Computed values

According to HSE06 hybrid DFT, substitutional Se on the O site (3-fold site) in fergusonite yttrium niobate (substituted fraction x = 1/16) has a computed largest eigenvalue gap in the neighborhood of the Fermi level of 3.440 eV and a computed E_gap (HOMO-LUMO) of 3.440 eV. When undoped YNbO4 (C2/c) is measured, the band gap is 4.4 eV (transmittance).
According to DFT (PBEsol), the (110) surface of PtRu3GeSi3 (P4mm) (8.5 Å thick) (remark: doubtful) has an electronic DOS in a window of about ±0.2 eV centered on the Fermi energy of 0.397 states/eV per atom.
According to DFT-LDA, ZnCo2Y (R3m) (remark: doubtful: it includes the strain energy of another functional's geometry) has a formation energy of -0.2 eV per atom.
At the r2SCAN meta-GGA level, substitutional Ta on the Al site in MnAl (manganese aluminum) (Pm-3m) (substituted fraction x = 1/16) shows an electronic DOS in a window of about ±0.4 eV centered on the Fermi energy of 0.531 states/eV per atom, a spin polarization near EF of -31.43 % and a largest atomic spin magnetic moment of 3.392 μB.
At the r2SCAN meta-GGA level, ZrRuCo2B (P4/mmm) shows an a of 3.887 Å and a lattice constant c of 4.070 Å.
At the DFT (PBEsol) level, the (010) surface of Ca2MnO4 (dicalcium manganate) (Pbam) (4.6 Å thick) shows an E_vac − E_CBM of 2.8 eV.
At the HSE06 hybrid DFT level, substitutional Cd on the In site (next to 3 P and 1 Sb) in Al4In2P3Sb3 (P3m1) (substituted fraction x = 1/8) shows a computed largest eigenvalue gap in the neighborhood of the Fermi level of 0.432 eV and a computed E_gap (HOMO-LUMO) of 0.000 eV.
At the r2SCAN meta-GGA level, Hf3ScN4 (Pm-3m) shows an electronic DOS in a window of about ±0.4 eV centered on the Fermi energy of 0.268 states/eV per atom.